DFT results

PBEsol predicts that AlPtCoTi (Pmmm) ((001) in-plane biaxial strain of -2.4%, no out-of-plane cell relaxation) has an average DOS within approximately ±0.2 eV of the Fermi level of 0.752 states/eV per atom, an average band velocity magnitude at EF of 3.195 10⁵ m/s, a spin polarization around the Fermi energy of 23.50 % and a maximum spin magnetic moment on a single atom of 0.747 μB.
revTPSS predicts that Mo3TaN4 (P2/m) ([001] axis strained uniaxially by +1.5%) has an average DOS within approximately ±0.2 eV of the Fermi level of 0.494 states/eV per atom.
PBE gives WRu (R-3m) an average DOS within approximately ±0.2 eV of the Fermi level of 0.938 states/eV per atom and an average band velocity magnitude at EF of 5.600 10⁵ m/s.
revPBE gives BaCaNb2O6 (P4/mmm) (-1.5% biaxial strain in the (110) plane) an average DOS within approximately ±0.2 eV of the Fermi level of 0.237 states/eV per atom.
PBE predicts that Sn3ZnS2Se2 (I4/mmm) has an average DOS within approximately ±0.2 eV of the Fermi level of 0.111 states/eV per atom.
LDA predicts that V2CoS2Se2 (Cm) has an average DOS within approximately ±0.2 eV of the Fermi level of 0.671 states/eV per atom.
PBE gives InPt5Si (P4/mmm) an average DOS within approximately ±0.2 eV of the Fermi level of 0.438 states/eV per atom.
r²SCAN+SOC predicts that Pb2CuCdO4 (P4/mmm) (at 6 GPa) has an average DOS within approximately ±0.2 eV of the Fermi level of 0.103 states/eV per atom.
r²SCAN gives Sn3PbCo3Mn (R3) an average DOS within approximately ±0.2 eV of the Fermi level of 0.572 states/eV per atom, a spin polarization around the Fermi energy of -34.49 % and a maximum spin magnetic moment on a single atom of 3.427 μB.
LAK predicts that V2CoSe4 (C2/m) ([100] axis strained uniaxially by +2%) has an average DOS within approximately ±0.2 eV of the Fermi level of 0.605 states/eV per atom.
PBEsol gives Fe3Pd4Pt (I4/mmm) an average DOS within approximately ±0.2 eV of the Fermi level of 0.717 states/eV per atom, a spin polarization around the Fermi energy of -58.59 % and a maximum spin magnetic moment on a single atom of 3.128 μB.
PBE+D4 predicts that InBNSb (R3m) ([11-20] axis strained uniaxially by +0.75%) has an average DOS within approximately ±0.2 eV of the Fermi level of 0.125 states/eV per atom.
PBEsol predicts that CrScO3 (P4mm) (pressure: 6 GPa) (remark: doubtful) has an average DOS within approximately ±0.2 eV of the Fermi level of 0.129 states/eV per atom and a spin polarization around the Fermi energy of 43.36 %.
revPBE gives Ti3VSi2Ge2 (Pmmm) an average DOS within approximately ±0.2 eV of the Fermi level of 0.674 states/eV per atom.
PBEsol gives NiAs-type TiAs (P63/mmc) an average DOS within approximately ±0.2 eV of the Fermi level of 0.822 states/eV per atom and an average band velocity magnitude at EF of 2.733 10⁵ m/s.
WC gives Co3Ti3GeSi2 (P-62m) (pressure: 3 GPa) an average DOS within approximately ±0.2 eV of the Fermi level of 0.725 states/eV per atom.
LDA gives Heusler Ni2MnSn (Fm-3m) (+0.8% biaxial strain in the (111) plane) an average DOS within approximately ±0.2 eV of the Fermi level of 0.700 states/eV per atom, an average band velocity magnitude at EF of 4.034 10⁵ m/s, a spin polarization around the Fermi energy of -30.86 %, a maximum spin magnetic moment on a single atom of 3.228 μB, a strain energy per atom of 1.651 meV atom⁻¹ and an average in-plane stress (tensile positive) of 2.678 GPa.
PBE predicts that BaZrTe3 (P63/mmc) has an average DOS within approximately ±0.2 eV of the Fermi level of 0.405 states/eV per atom.
PBEsol predicts that Al2Co4NbTi (P4/mmm) has an average DOS within approximately ±0.2 eV of the Fermi level of 0.512 states/eV per atom, a spin polarization around the Fermi energy of 69.97 % and a maximum spin magnetic moment on a single atom of 0.784 μB.
PBEsol gives SnNiRhMn (F-43m) ((111) in-plane biaxial strain of +3%, no out-of-plane cell relaxation) an average DOS within approximately ±0.2 eV of the Fermi level of 0.779 states/eV per atom, an average band velocity magnitude at EF of 3.978 10⁵ m/s, a spin polarization around the Fermi energy of -31.76 %, a maximum spin magnetic moment on a single atom of 3.582 μB, a strain energy per atom of 30.05 meV atom⁻¹ and an average in-plane stress (tensile positive) of 10.47 GPa.
PBE predicts that ErS (F-43m) ((001) plane strained biaxially by -1.5%) has an average DOS within approximately ±0.2 eV of the Fermi level of 2.748 states/eV per atom, an average band velocity magnitude at EF of 0.679 10⁵ m/s, a spin polarization around the Fermi energy of -77.20 %, a maximum spin magnetic moment on a single atom of 2.300 μB, a strain energy per atom of -12.51 meV atom⁻¹ and an average in-plane stress (tensile positive) of -0.618 GPa.
r²SCAN gives Pt2Co2SiGe (P-6m2) an average DOS within approximately ±0.2 eV of the Fermi level of 0.321 states/eV per atom, a spin polarization around the Fermi energy of -19.83 % and a maximum spin magnetic moment on a single atom of 1.599 μB.
PBE gives Sn3Si7 (R3m) an average DOS within approximately ±0.2 eV of the Fermi level of 0.039 states/eV per atom.
Measurements on CrSb2 (Pnnm) find an ordered moment of 1.94 μB (marcasite, for Cr, neutron diffraction). revPBE predicts that marcasite CrSb2 has an average DOS within approximately ±0.2 eV of the Fermi level of 0.541 states/eV per atom, a spin polarization around the Fermi energy of -89.83 % and a maximum spin magnetic moment on a single atom of 2.065 μB.
r²SCAN predicts that ReWS2Se2 (P3m1) has an average DOS within approximately ±0.2 eV of the Fermi level of 0.481 states/eV per atom.
AM05 gives Al2TaScAs2 (F222) an average DOS within approximately ±0.2 eV of the Fermi level of 0.442 states/eV per atom.
AM05 gives D022 Pd3Nb (I4/mmm) an average DOS within approximately ±0.2 eV of the Fermi level of 0.469 states/eV per atom and an average band velocity magnitude at EF of 4.538 10⁵ m/s.
r²SCAN gives HfTi3C2N2 (Pmm2) (-1.5% uniaxial strain along [010]) an average DOS within approximately ±0.2 eV of the Fermi level of 0.252 states/eV per atom.
WC gives AlSbNP (P3m1) an average DOS within approximately ±0.2 eV of the Fermi level of 0.166 states/eV per atom and an average band velocity magnitude at EF of 5.513 10⁵ m/s.
PBEsol gives HfSnS4 (Cmmm) (at 1 GPa) an average DOS within approximately ±0.2 eV of the Fermi level of 0.083 states/eV per atom.
vdW-DF-cx gives CoAg (P3m1) an average DOS within approximately ±0.2 eV of the Fermi level of 0.595 states/eV per atom, an average band velocity magnitude at EF of 4.615 10⁵ m/s, a spin polarization around the Fermi energy of -48.19 % and a maximum spin magnetic moment on a single atom of 1.654 μB.
r²SCAN gives antiperovskite Cr3GaN (Pm-3m) (-3.6% biaxial strain in the (001) plane) an average DOS within approximately ±0.2 eV of the Fermi level of 0.846 states/eV per atom, a strain energy per atom of 57.75 meV atom⁻¹ and an average in-plane stress (tensile positive) of -25.40 GPa.